Calculated properties

We ran HSE06 on MoSnS₂Se₂ in C2/m, #12 (remark: doubtful: it includes the strain energy of another functional's geometry) and found that its ΔEf is -0.3 eV/atom.

We ran PBEsol on BeZnSn₂As₄ in I4̄2m, #121 and found that its ΔEf is -0.2 eV/atom.

We ran HISS on hexagonal WC in P-6m2 and found that its theoretical VBM–CBM gap is 0.0 eV. In the lab, it shows a band gap of 0 eV (a metal, no gap).

We ran r2SCAN on strontium magnesium tetrafluoride in Cmcm, #63 and found that its V/N is 13 A^3/atom. In experiments on SrMgF4 (P21), the volume is 13.31 Å³/atom (298 K, diffraction).